Simulation summary

When chalcopyrite CdSiAs<sub>2</sub> is calculated with DFT-PBE, the electron effective mass is 0.04 m_e.
When Ti<sub>3</sub>VO<sub>6</sub> in Pm (under uniaxial strain of +1% in the [010] direction) is calculated with PET-OMat-S (machine-learned potential) (remark: doubtful: it relaxed to a cell whose proportions differ from the given one's by over 8%), the energy relative to the unstrained cell is 0.668 meV/atom and the uniaxial stress, positive in tension is 1.929 GPa.
We ran DFT-PBEsol on a sheet of NbSnS<sub>4</sub> (uniaxial strain ε<sub>yy</sub> = +1.5%, y in-plane and ⊥ shortest lattice vector) and found that its work function is 5.7 eV.
We ran EAM (force field) on CuCo<sub>2</sub>Ni in I4/mmm (remark: without LO-TO splitting) and found that its highest zone-center phonon is 310 cm-1.
We ran DFT-r2SCAN on InSr<sub>2</sub>NbO<sub>6</sub> in P4/mmm and found that its calculated band gap is 0.4 eV.
When a sheet of CdSiCl<sub>6</sub> is calculated with MACE-MPA-0 (machine-learned potential), the mean in-plane Young's modulus of the sheet is 17.36 N/m.
When rock-salt ZnO in Fm-3m (-1% biaxial strain in the (111) plane) is calculated with DFT-PBE, the static dielectric constant is 28. In the lab, unstrained ZnO (P63mc) shows a static permittivity of 8.75.
When Ni<sub>2</sub>GeSi in P2<sub>1</sub>/m is calculated with DFT-PBE, the density of states within about 0.2 eV of the Fermi level is 0.289 states/eV per atom.
When Pb<sub>3</sub>Sn<sub>2</sub>S<sub>2</sub>Se<sub>3</sub> in R-3m ((10-10) plane strained biaxially by +3%) is calculated with PET-MAD-S 1.6 (machine-learned potential), the volume is 28 Å³/atom.
When TaNb<sub>2</sub>Ru<sub>9</sub> in P4/mmm (under uniaxial strain of -1.6% in the [110] direction) is calculated with DFT (LDA), the density of states within about 0.4 eV of the Fermi level is 1.112 states/eV per atom.
When In<sub>2</sub>Ga<sub>3</sub>PSb<sub>4</sub> in R3m is calculated with DFT-PBE (remark: doubtful: the k-mesh, or the interpolation on it, may be too coarse), the density of states within about 0.2 eV of the Fermi level is 0.087 states/eV per atom.
When La2LuAl3O9 in Cmmm is calculated with MACE-MPA-0 (machine-learned potential), the volume is 11 Å³/atom.
When WS<sub>3</sub> in P6/mmm is calculated with DFT-r2SCAN, the density of states within about 0.4 eV of the Fermi level is 0.487 states/eV per atom.
We ran rigid-ion Morse (force field) on Sc<sub>2</sub>O<sub>3</sub> in C2/m (under uniaxial strain of -2.4% in the [001] direction) and found that its energy relative to the unstrained cell is 5.685 meV/atom and its uniaxial stress, positive in tension is -6.201 GPa.
When In2AlP2As in I-4m2 is calculated with GFN1-xTB (tight binding), the lowest optical phonon at the zone centre (negative if imaginary) is 32.43 cm⁻¹.
We ran DFT-PBE on Mo<sub>4</sub>AlSe<sub>8</sub> in F-43m (remark: doubtful) and found that its density of states within about 0.4 eV of the Fermi level is 0.373 states/eV per atom and its spin polarisation near the Fermi level is -25.25 %.
When InBiS2 in P3m1 is calculated with rev-vdW-DF2, the volume is 37 Å³/atom.
When Nb<sub>3</sub>CN<sub>2</sub> in R32 is calculated with DFT-PBE (remark: doubtful: it includes the strain energy of another functional's geometry), the formation energy is -0.9 eV/atom.
We ran DFT (LDA) on WMoO<sub>6</sub> in I4/mmm (pressurized to 5 GPa) and found that its volume is 13 Å³/atom.
When MgPbO<sub>2</sub> in P4mm is calculated with DFT (LDA) (remark: doubtful: it includes the strain energy of another functional's geometry), the formation energy is -1.9 eV/atom.
When Co3Ir2Si10 in R-3m (-0.8% biaxial strain in the (010) plane) is calculated with DFT-PBEsol, the lattice constant c is 47.69 Å, the density is 6.931 g/cm³, the mean distance to the nearest neighbour is 2.291 Å, the shortest distance from Ir to its first shell of neighbours is 2.410 Å, the longest distance from Ir to its first shell of neighbours is 2.505 Å and the strain normal to the (010) plane is 0.863 %.
When TiAl in P-6m2 (+1% biaxial strain in the (0001) plane) is calculated with DFT (LDA), the lowest optical phonon at the zone centre (negative if imaginary) is 184.2 cm⁻¹.
We ran r2SCAN+rVV10 on β-ZrNI ((0001) plane strained biaxially by -1.5%) and found that its electron effective mass is 0.82 m_e.
When FeCo<sub>2</sub>Ni in P-6m2 is calculated with DFT-PBE (remark: doubtful: it includes the strain energy of another functional's geometry), the formation energy is 0.1 eV/atom.
When Cd2HgS2Se in Imm2 is calculated with PET-OMAD-S (machine-learned potential) (remark: without LO-TO splitting), the highest zone-center phonon is 269 cm-1.
When YbSi in Cmcm (+3% biaxial strain in the (100) plane) is calculated with DFT-PBEsol (remark: doubtful), the mean Fermi velocity is 1.176 10⁵ m/s.
We ran DFT-r2SCAN on CrB-type WB (under uniaxial strain of -1.5% in the [001] direction) and found that its volume is 10 Å³/atom. When unstrained WB (I41/amd) is measured, the volume is 10.27 Å³/atom (diffraction).
When Fe2CoPt5Ni2 in P4mm (-1% biaxial strain in the (100) plane) is calculated with PET-OMat-S (machine-learned potential), the energy relative to the unstrained cell is 1.259 meV/atom and the mean in-plane stress, positive in tension is -1.844 GPa.
We ran HSEsol on TiO2 in P3221 (on the lattice of GeO2) and found that its calculated band gap is 5.1 eV. As measured, unstrained TiO2 (anatase, I41/amd) has a band gap of 3.2 eV (bulk).
We ran PET-OMAD-S (machine-learned potential) on Li<sub>2</sub>VNbO<sub>6</sub> in R-3 (lattice fixed to that of Li<sub>2</sub>TaNbO<sub>6</sub>) (remark: doubtful: a control may not isolate what it is meant to, or may not be quite as described) and found that its lowest optical phonon at the zone centre (negative if imaginary) is -319.8 cm⁻¹.
When Cd<sub>2</sub>AsI in P-6m2 is calculated with DFT-r2SCAN, the volume is 27 Å³/atom.
When TiHfO<sub>4</sub> in Cmmm is calculated with DFT (LDA), the calculated band gap is 2.0 eV. When TiHfO4 (orthorhombic, Pbcn) is measured, the optical gap is 3.42 eV (nanostructure, nanocrystalline sputtered film, allowed indirect transition, optical transmission).